* alpha-Zn₂V₂O₇: HSE06 ΔEf -2.14 eV per atom
* HoIn₂ (Cmmm): r2SCAN ΔEf -0.56 eV per atom
* Mg6Rh5 (I4/mmm): r2SCAN ΔEf -0.46 eV per atom
* AgSe2 (Pa-3): r2SCAN+rVV10 ΔEf -0.09 eV per atom
* GeSb₃Se₆ (R3): rev-vdW-DF2 ΔEf -0.13 eV per atom
* YAG (Y₃Al₅O₁₂): r2SCAN ΔEf -3.58 eV per atom; vs experiment: formation enthalpy -7177 kJ/mol (298 K, calorimetry)
* La₂ReO₅ (I4/m): r2SCAN ΔEf -3.07 eV per atom
* Hf2Ir6B (Fm-3m): r2SCAN ΔEf -0.92 eV per atom
* orthorhombic BaVS₃ (Cmc2₁): r2SCAN ΔEf -1.66 eV per atom
* Rb₂HgAsBr₆ (Fm3̄m): r2SCAN+rVV10 ΔEf -1.05 eV per atom
* HgCdTeS (R3m): r2SCAN+rVV10 ΔEf -0.39 eV per atom
* NdRh2Pd4InB (P4mm): r2SCAN ΔEf -0.65 eV per atom
* SrIrIn₅ (P4/mmm): r2SCAN ΔEf -0.40 eV per atom
* ordered Hf₀.₅Ti₀.₅Ir₃ (P4/mmm): r2SCAN ΔEf -0.82 eV per atom
* HfSb (P2₁3): r2SCAN ΔEf -0.61 eV per atom
* BaHCl (P4/nmm): HSE06 ΔEf -1.74 eV per atom
* Ti5Zn2Al (P4/mmm): r2SCAN ΔEf -0.25 eV per atom
* NaInGeSe₄ (P2₁/c): r2SCAN+rVV10 ΔEf -0.66 eV per atom
* BaYCuS₃ (Cmcm): r2SCAN ΔEf -1.99 eV per atom
* In₂BiSb (I4̄2d): r2SCAN+rVV10 ΔEf -0.12 eV per atom
* La₃Ta₂N₆ (I4/mmm): r2SCAN ΔEf -1.64 eV per atom
* zircon-type LuAsO₄: r2SCAN ΔEf -2.56 eV per atom
* Tm4NiIn (F-43m): r2SCAN ΔEf -0.43 eV per atom
* LaLuO₃ (Pnma): HSE06 ΔEf -3.60 eV per atom